| crystal | symmetry | system | method | remark | result | experimental value |
|---|---|---|---|---|---|---|
| MnFe₂Co₉ | P4/mmm, no. 123 | - | MEAM (force field) | - | G_H 79.64 GPa; Hill-averaged Young's modulus 211.4 GPa; elastic stiffness coefficient c11 271.1 GPa; elastic stiffness coefficient c12 173.2 GPa; elastic stiffness coefficient c13 169.6 GPa; elastic stiffness coefficient c33 270.3 GPa | - |
| In8SeS4Te3 | Cmm2 | +1.5% uniaxial strain along [001] | DFT (PBEsol) | - | calculated band gap E_g 0.00 eV | - |
| Fe₄CoPtNi₄ | Pm, no. 6 | +4.5% biaxial strain in the (001) plane, other dimensions held | DFT (PBEsol) | - | net spin moment 1.61 μB/atom | - |
| HfWSn2O8 | Pmmm | on the lattice of HfWTi2O8 | DFT (PBEsol) | - | D(E) averaged from about 0.4 eV below to about 0.4 eV above E_F 0.301 states/eV per atom | - |
| ScAl₃C₃ | P6₃/mmc, no. 194 | - | hybrid DFT (HSE06) | - | calculated smallest direct gap 2.310 eV | - |
| Hg6S5Se | P3m1 | - | MACE-MPA-0 (machine-learned potential) | - | atomic volume 27.8 Å³ per atom | - |
| half-Heusler IrMnSb | F-43m | +2.25% biaxial strain in the (111) plane | rSCAN | - | net spin moment 1.12 μB/atom | unstrained IrMnSb (C1_b half-Heusler, F-43m): saturation moment per atom = 1.27 μB |
| Hf₂AuCuSi₄ | P4̄m2, no. 115 | - | PET-MAD-S 1.6 (machine-learned potential) | - | B_0 129 GPa | - |
| GeSc2Se2Te2 | Imm2 | - | DFT (PBEsol) | - | crystal density 5.374 g/cm3; average nearest-neighbor distance ⟨d_NN⟩ 2.697 Å; a-axis length 5.604 Å; unit-cell edge length b 5.694 Å; length of lattice vector c 11.15 Å; average first-shell bond length around the Sc site 2.785 Å | - |
| Mn3Co3AsSbP | P-6 | at 7.5 GPa | DFT (PBE) | - | net spin moment 1.04 μB/atom | - |
| CdHgSSe | Pmm2, no. 25 | +3.6% biaxial strain in the (001) plane, other dimensions held | DFT (PBE) | - | strain energy 20.18 meV per atom; mean biaxial stress (tension positive) 3.064 GPa | - |
| InGaAl₄Sb₆ | P3m1, no. 156 | +0.8% biaxial strain in the (0001) plane | PET-OMat-S (machine-learned potential) | - | strain energy 1.203 meV per atom; mean biaxial stress (tension positive) 0.760 GPa | - |
| zinc blende iron mononitride | - | -2.4% biaxial strain in the (001) plane | PET-MAD-S 1.6 (machine-learned potential) | - | atomic volume 9.0 Å³ per atom | unstrained FeN (F-43m): volume = 9.99 Å³/atom (diffraction) |
| CoPtPdNi | Pmmm | - | EAM (force field) | - | lowest zone-centre optic mode frequency (negative when imaginary) 121.0 cm-1 | - |
| Cu₂TeSe | P3m1, no. 156 | - | DFT (PBE) | - | atomic volume 22.6 Å³ per atom | - |
| MnRu₂CoGe₂ | P3m1, no. 156 | - | SevenNet-l3i5 (machine-learned potential) | - | elastic stiffness coefficient c44 41.27 GPa | - |
| Hg₃STe₂ | P3m1, no. 156 | - | Stillinger-Weber (force field) | - | G_H 16.11 GPa; Hill-averaged Young's modulus 43.53 GPa; elastic stiffness coefficient c11 71.83 GPa; elastic stiffness coefficient c12 38.49 GPa; elastic stiffness coefficient c13 35.51 GPa; elastic stiffness coefficient c33 76.10 GPa | - |
| HgPbO₃ | R32, no. 155 | - | DFT (PBEsol) | doubtful: it includes the strain energy of another functional's geometry | formation energy per atom -0.67 eV atom⁻¹ | - |
| FeCo₂NiB₄ | Pm, no. 6 | - | DFT (LDA) | - | minimum first-shell coordination distance d_min of Co 2.017 Å; first-shell Co bond distance (max.) 2.127 Å | - |
| MgZn₃S₄ | Pm, no. 6 | Pm order with 33% unlike pairs | SevenNet-l3i5+D3(BJ) (machine-learned potential) | - | atomic volume 20.2 Å³ per atom | - |
| Pt₂GeSi | P2₁/m, no. 11 | - | DFT (PBE) | - | D(E) averaged from about 0.2 eV below to about 0.2 eV above E_F 0.249 states/eV per atom | - |
| MoS₂ (molybdenum disulphide) | - | 2D slab, +1.5% biaxial strain in its plane | hybrid DFT (HSE06) | - | EA 4.34 eV | - |
| MnZnTe2 | R3m | - | DFT (PBE) | not the ground state; doubtful: it includes the strain energy of another functional's geometry | total energy with respect to the P3̄m1 structure -164.5 meV per atom | - |
| BaSrTi₂O₆ (BST50) | P4/mmm, no. 123 | - | RPBE | doubtful | hole effective mass m_h* harmonically averaged over directions 1.202 m_0 | - |